Within PET-OMat-S (machine-learned potential), VO$_{2}$(B) is found to have a volume per atom of 12 A^3/atom. Measurements on it find a volume of 11.42 Å³/atom (diffraction).
Within PET-OMat-S (machine-learned potential), Y$_{6}$ScInN$_{8}$ (space group C2/m) (+0.75% uniaxial strain along [001]) is found to have an energy relative to the unstrained structure of 0.598 meV atom⁻¹ and a uniaxial stress σ (positive in tension) of 1.846 GPa.
Within PET-OMat-S (machine-learned potential), Cd2HgZnSe4 (space group Cm) (+1% biaxial strain in the (001) plane) is found to have an energy relative to the unstrained structure of 1.088 meV atom⁻¹ and a half-trace of the in-plane stress tensor (compression negative) of 0.601 GPa.
Within PBE+D3(BJ), Ga$_{3}$InSb$_{4}$ (space group P3m1) is found to have a volume per atom of 30 A^3/atom.